When Pb2BiAsTe2 [C2/c, #15] is calculated with HSE, the theoretical electronic band gap is 0.00 eV.
We ran r²SCAN on the point defect v_Mo (q = 0) in MoAlGe [P3_212, #153] (Mo-rich) and found that its formation energy E_f is 2.04 eV.
We ran r2SCAN+U on SrMn3(PO4)3 [Imma, #74] and found that its G is 50 GPa and its Young's modulus is 129 GPa.
We ran OFR2 on Fe8Al [I4/mmm, #139] and found that its volume per atom is 11.2 A^3/atom.
We ran r²SCAN on Mg8MnIn7F40 [C2, #5] and found that its ΔH_f is -3.22 eV atom⁻¹.
When Zr3Bi2Te [P6_3/mmc, #194] is calculated with r2SCAN+rVV10, the G is 28 GPa and the Young's modulus is 73 GPa.
We ran r2SCAN+rVV10 on betaII-trilithium vanadate and found that its G is 36 GPa and its Young's modulus is 93 GPa.
When Ta4MoC4 [I4/m, #87] is calculated with r²SCAN, the ΔH_f is -0.62 eV atom⁻¹.
When the (101) surface of Ga2AsSe [P4/mmm] is calculated with GGA-PBEsol, the work function is 4.51 eV.
When the point defect Li_Be in BeSiAsP [Cc, #9] is calculated with the study of a defect (r2SCAN, against HSE06's band edges), the impurity formation energy for a Fermi level at the center of the band gap is 0.98 eV.
When Gd2NiP2 [P6_3/mmc, #194] is calculated with r²SCAN, the volume per atom is 19.6 A^3/atom.
When Sr3YMg8(PO4)8 [P3] is calculated with PBE0, the volume per atom is 13.6 A^3/atom.
We ran GGA-PBEsol on Ra2LaAsO6 [Fm-3m] and found that its ρ_calc is 8.39 g/cc.
When alpha-lead(IV) oxide (ion: Cu, by: interstitial, directions: 1) is calculated with r2SCAN (on a learned potential's structures, which DFT didn't relax again where its forces were small, with any size correction from that potential's own relaxations) (remark: here with no correction for the supercell's size), the copper interstitial migration energy along the most favorable pathway is 0.47 eV.
We ran r2SCAN+rVV10 on Hg2CdTe2S [Cc, #9] and found that its volume per atom is 31.2 A^3/atom.
We ran r²SCAN on CaLaN4 [P4/mmm, #123] and found that its volume per atom is 13.8 A^3/atom.
When the point defect Co_i in Sn3GeO8 [Immm, #71] is calculated with the study of a defect (r2SCAN, against HSE06's band edges), the E_form (mid-gap Fermi level, growth conditions favoring the defect) is -0.29 eV and the ΔE_f of the interstitial (E_F at mid-gap, μ of the pure element) is -0.29 eV.
When LaThSb2Te2 [P4/nmm] is calculated with r2SCAN+rVV10, the volume per atom is 30.5 A^3/atom.
When alpha-hexaboron monoxide is calculated with r²SCAN, the G is 220 GPa and the Young's modulus is 504 GPa. In experiments on B6O (R-3m), the shear modulus is 207 GPa (polycrystal, 99% dense, pulse-echo ultrasound) and the Young's modulus is 484 GPa (polycrystal, 99% dense, pulse-echo ultrasound).
When CaYSbSe4 [P2/m, #10] is calculated with HSE, the theoretical electronic band gap is 1.24 eV.
We ran r²SCAN on GdC2 [I4/mmm] and found that its G is 45 GPa and its Young's modulus is 120 GPa.
When La3In5O12 [Ia-3d, #230] is calculated with r2SCAN, quasi-harmonic to first order, the α_V/3 at 300 K (r2SCAN) is 7.6 10⁻⁶/K, the mean α_L (r²SCAN, 300–1000 K) is 8.7 10⁻⁶/K, the r2SCAN-calculated mean Grüneisen constant at 300 K is 1.29 and the α_V B_T (300 K, r²SCAN) is 2.93 MPa/K.
When BaCaV2O7 [Pnma] is calculated with r2SCAN+U, the bulk modulus K is 55 GPa.
When AlGeTe [R-3m, #166] is calculated with r2SCAN+rVV10, the G is 21 GPa and the Young's modulus is 52 GPa.
We ran r²SCAN on SrNiGe3 [I4mm, #107] and found that its G is 46 GPa and its Young's modulus is 116 GPa.
We ran HSE on Ba2YFeO5 [P2_1/c, #14] and found that its theoretical lowest direct bandgap is 4.39 eV.
When CeMgRu [C2/m, #12] is calculated with r²SCAN, the G is 18 GPa and the Young's modulus is 50 GPa.
When the point defect Va_Cr (q = 0) in Fe3CrV4O16 [P2/m, #10] is calculated with r2SCAN+U, the ΔM_tot per vacancy is 6 μB.
We ran r2SCAN+rVV10 on RbCu2Sb2 [C2/m] and found that its magnetic moment is 0.00 Bohr magnetons per atom.
We ran r²SCAN on Mg7Sc16CrO32 [P-43m] and found that its volume per atom is 12.0 A^3/atom.
When MnNi2 [P4/mmm] is calculated with r²SCAN, the ρ_calc is 8.38 g/cc, the energy relative to competing phases is 21 meV atom⁻¹, the atomization energy per atom is 4.39 eV atom⁻¹ and the density of states at the Fermi energy is 0.47 per eV per atom.
We ran RPA, on RPBE's structures on the (02-21) surface of Rh4GaGe3 [R3] and found that its E_ads^RPA(OH) is -0.43 eV, its O adsorption energy (RPA) is 0.14 eV and its ΔE_O* − ΔE_OH* at the RPA level is 0.58 eV.